Simulation summary

Within r²SCAN, HfPt6Sn in No. 123 is found to have a K0 of 230 GPa.
Within r²SCAN, K4WO5 in No. 79 is found to have a K0 of 31 GPa.
Within r2SCAN+rVV10, Sc5PbB8Bi in P3m1 is found to have a K0 of 104 GPa.
Hf8C4N3 in No. 12 was studied in r2SCAN+rVV10, where its K0 equals 243 GPa.
MnAl3Cr4O12 in P-1 was studied in r2SCAN+U, where its K0 equals 236 GPa.
Within r²SCAN, KTi6O4N4 in No. 11 is found to have a K0 of 128 GPa.
KCrP in No. 129 was studied in r2SCAN+rVV10, where its K0 equals 18 GPa.
Mg2Nb5Ir5Zn3Sb2 in No. 44 was studied in r²SCAN, where its K0 equals 177 GPa.
Within r2SCAN+rVV10, NaMgAl13Te20 in No. 1 is found to have a K0 of 22 GPa.
Al6Mo8ReN18 in No. 38 was studied in r²SCAN, where its K0 equals 287 GPa.
Within r²SCAN, Cu2Cd4ZnInS8 in No. 111 is found to have a K0 of 67 GPa.
barium digermanate in No. 64 was studied in r²SCAN, where its K0 equals 113 GPa.
ThMnSi in No. 129 was studied in r²SCAN, where its K0 equals 90 GPa.
Zn4GaAlAs2Se4 in Pmm2 was studied in r²SCAN, where its K0 equals 67 GPa.
Within r²SCAN, CaYCrNbO6 in No. 7 is found to have a K0 of 187 GPa.
Within r2SCAN+D4, NbVO2(AsO4)2 in P4/n is found to have a K0 of 55 GPa.
Within r²SCAN, SnGe7 in P-43m is found to have a K0 of 65 GPa.
K3Ni5ZnAs6 in No. 44 was studied in r2SCAN+rVV10, where its K0 equals 41 GPa.
Within r2SCAN+rVV10, MgZn3TeS3 in No. 156 is found to have a K0 of 66 GPa.
Within r²SCAN, scheelite-type yttrium orthovanadate in No. 88 is found to have a K0 of 155 GPa. As measured, it has a bulk modulus of 138 GPa (powder, high-pressure XRD).
Within r²SCAN, VMo7PdAu3 in C2/m is found to have a K0 of 221 GPa.
Within r²SCAN, Ir in C2/m is found to have a K0 of 278 GPa. Measurements on Ir (phase not stated) find a bulk modulus of 355 GPa (measurement temperature between 1 and 300 K).
Bi2W2O9 in Pbcn was studied in r²SCAN, where its K0 equals 68 GPa.
KNaSn2O3 in P213 was studied in r2SCAN+rVV10, where its K0 equals 33 GPa.